DFT results

* Rb2PtCl6 in Fm-3m: DFT-HSE06 theoretical minimum direct band gap 3.16 eV
* Li$_{4}$CdP$_{2}$ in R3m: DFT-HSE06 theoretical minimum direct band gap 1.84 eV
* NbBr2F2 in Immm: DFT-HSE06 theoretical minimum direct band gap 3.02 eV
* Sr2SnSe3 in P-3m1: DFT-HSE06 theoretical minimum direct band gap 1.93 eV, theoretical band gap including spin-orbit coupling 1.86 eV
* RbTlO$_{2}$ in R$\bar{3}$m: DFT-HSE06 theoretical minimum direct band gap 2.16 eV
* Hg$_{2}$W$_{2}$O$_{7}$ in P$\bar{1}$: DFT-HSE06 theoretical minimum direct band gap 3.58 eV
* GeSb$_{2}$Se$_{4}$ in R$\bar{3}$m: DFT-HSE06 theoretical minimum direct band gap 0.52 eV
* anti-K2NiF4-type Ca$_{4}$Sb$_{2}$O: DFT-HSE06 theoretical minimum direct band gap 1.86 eV
* Ba2Mg(BO3)2 in R-3m: DFT-HSE06 theoretical minimum direct band gap 6.55 eV, crystal density 5.03 g/cm3, formation energy ΔE$_{cp}$ relative to the most competing phases -13 meV/atom
* AgAlSe$_{2}$ (silver aluminium selenide) in P$\bar{4}$m2: DFT-HSE06 theoretical minimum direct band gap 1.81 eV [observed: AgAlSe2 (I-42d): band gap = 2.7 eV (powder, diffuse reflectance)]
* Ba$_{2}$PbB$_{6}$O$_{12}$ in R$\bar{3}$c: DFT-HSE06 theoretical minimum direct band gap 5.59 eV
* K4TeS2 in R-3m: DFT-HSE06 theoretical minimum direct band gap 2.42 eV
* PbMgGe$_{2}$O$_{6}$ in C2/c: DFT-HSE06 theoretical minimum direct band gap 4.61 eV
* Tl2HgI4 in I-4: DFT-PBE theoretical minimum direct band gap 2.18 eV
* AsSeI in P21/c: r²SCAN+rVV10 theoretical minimum direct band gap 1.64 eV
* Ba2ZnTeO6 in R-3m: DFT-HSE06 theoretical minimum direct band gap 4.06 eV, crystal density 6.64 g/cm3
* LiAlSiS$_{4}$ in I$\bar{4}$: DFT-HSE06 theoretical minimum direct band gap 4.68 eV
* Rb$_{2}$GeTe$_{2}$S in C2/m: r²SCAN+rVV10 theoretical minimum direct band gap 1.50 eV
* NaAgAs2Te4 in C2/m: DFT-HSE06 theoretical minimum direct band gap 0.80 eV
* Zn$_{2}$As$_{2}$O$_{7}$ (zinc pyroarsenate) in C2/m: DFT-HSE06 theoretical minimum direct band gap 4.66 eV, crystal density 4.94 g/cm3, formation energy ΔE$_{cp}$ relative to the most competing phases 17 meV/atom
* Mn$_{3}$Cl$_{8}$ in P2: DFT-HSE06 theoretical minimum direct band gap 1.78 eV
* AgLaOTe in P4/nmm: DFT-HSE06 theoretical minimum direct band gap 2.40 eV
* RbCuO in Pnma: DFT-HSE06 theoretical minimum direct band gap 2.49 eV, crystal density 3.88 g/cm3, formation energy ΔE$_{cp}$ relative to the most competing phases 8 meV/atom
* Ta$_{2}$Pt$_{2}$GaAl in P$\bar{4}$m2: DFT-HSE06 theoretical minimum direct band gap 1.29 eV, crystal density 12.94 g/cm3, formation energy ΔE$_{cp}$ relative to the most competing phases 25 meV/atom
* Bi$_{2}$Zn$_{5}$S$_{8}$ in P$\bar{4}$m2: DFT-HSE06 theoretical minimum direct band gap 1.11 eV
* Rb$_{2}$Au$_{3}$TlSb$_{2}$ in R$\bar{3}$m: DFT-HSE06 theoretical minimum direct band gap 0.98 eV
* NaYTiO$_{4}$ in Pnma: DFT-HSE06 theoretical minimum direct band gap 4.41 eV
* Li$_{3}$AgSe$_{2}$ in Ibam: DFT-HSE06 theoretical minimum direct band gap 3.16 eV, crystal density 4.00 g/cm3, formation energy ΔE$_{cp}$ relative to the most competing phases 12 meV/atom
* K2NbO3(OH) in Pc: PBE0 theoretical minimum direct band gap 5.39 eV, crystal density 3.49 g/cm3
* Ag$_{3}$AuO$_{2}$ in R$\bar{3}$m: DFT-r2SCAN theoretical minimum direct band gap 0.65 eV
* Cs3Na2SnAs3 in P-62m: DFT-HSE06 theoretical minimum direct band gap 1.54 eV, theoretical band gap including spin-orbit coupling 1.29 eV
* monoclinic sodium hexachlorozirconate: DFT-HSE06 theoretical minimum direct band gap 4.95 eV